Task: estimate the HSEsol result for half-Heusler ScNiSb.
Answer: computed band gap 0.40 eV
Experiment gives ScNiSb (F-43m) a band gap of 0.38 eV (Arrhenius fit of resistivity).

Task: estimate the PBE+D3(BJ) result for Pt2S3Se (P3m1) (under 1 GPa pressure).
Answer: volume 18.7 Å³ per atom

Q: What does DFT (r2SCAN) give for La2Tl (P63/mmc)?
A: The density is 8.153 g/cm³, the mean distance to the nearest neighbour is 3.359 Å, the lattice constant a is 5.640 Å, the lattice constant c is 7.131 Å and the mean distance from the Tl site to its 11 nearest neighbours is 3.561 Å.

Q: What does DFT (LDA) give for TiTa2NbC4 (Cmmm) (+1.6% biaxial strain in (001), no Poisson relaxation)?
A: The mean distance to the nearest neighbour is 2.207 Å, the shortest distance from Ti to its first shell of neighbours is 2.192 Å and the longest distance from Ti to its first shell of neighbours is 2.209 Å.

Task: estimate the DFT (PBEsol) result for K2MgHfO4 (C2/m) (ε_[001] = +2%, uniaxial) (remark: doubtful).
Answer: hole mass (harmonic mean over directions) 1.991 m_e

Task: estimate the DFT (LDA) result for ScN (P63/mmc).
Answer: shear modulus (Hill average) 73.10 GPa, Young's modulus (Hill average) 193.5 GPa and Poisson's ratio (Hill average) 0.324

Q: What does DFT (PBE) give for CsW3O9 (P6/mmm)?
A: The density is 7.351 g/cm³, the mean distance to the nearest neighbour is 2.041 Å, the lattice constant a is 7.486 Å, the lattice constant c is 3.855 Å and the mean distance from the Cs site to its 12 nearest neighbours is 3.359 Å.

Task: estimate the PET-OMat-S (machine-learned potential) result for PbSn3Se8 (Cmmm).
Answer: formation energy -0.09 eV per atom

Q: What does rigid-ion Morse (force field) give for cuprite (Cu2O) (-1.2% equibiaxial strain in (110)) (remark: without LO-TO splitting)?
A: The highest zone-center phonon is 721 cm⁻¹.
In experiments on unstrained Cu2O (cuprite, Pn-3m), the highest zone-centre phonon is 605 cm⁻¹ (single crystal, infrared reflectance with Kramers-Kronig transformation).

Task: estimate the DFT (PBE) result for Pt3Zn3AlSn (Amm2).
Answer: lattice constant a 4.225 Å, lattice constant b 7.321 Å, lattice constant c 8.269 Å, density 12.04 g/cm³, mean distance to the nearest neighbour 2.621 Å and shortest distance from Pt to its first shell of neighbours 2.550 Å

Q: What does PET-OMat-S (machine-learned potential) give for C15 ZrZn2 (Fd-3m) (ε_[001] = -1%, uniaxial)?
A: The energy relative to the unstrained cell is 0.763 meV/atom and the uniaxial stress, positive in tension is -1.449 GPa.

Task: estimate the DFT (r2SCAN) result for double perovskite ScBa2TaO6 (Fm-3m) (P4/mmm order with 100% unlike pairs).
Answer: formation energy -3.54 eV per atom

Task: estimate the hybrid DFT (HSE06) result for a 2D slab of Mo2Se3Te (remark: doubtful).
Answer: ionization energy 5.36 eV

Q: What does DFT (PBEsol) give for Si2As2O (Cmc21) (-0.75% equibiaxial strain in (100))?
A: The lattice constant a is 10.42 Å, the lattice constant b is 6.264 Å, the lattice constant c is 5.972 Å, the density is 3.784 g/cm³, the mean distance to the nearest neighbour is 1.944 Å and the shortest distance from O to its first shell of neighbours is 1.674 Å.

Task: estimate the DFT (PBEsol) result for Cs2FCl (R-3m) (+1.2% equibiaxial strain in (0001)).
Answer: static dielectric constant 8.6

Q: What does PBE+D3(BJ) give for TaWSn2S8 (Pmm2)?
A: The density of states within about 0.4 eV of the Fermi level is 0.365 states/eV per atom.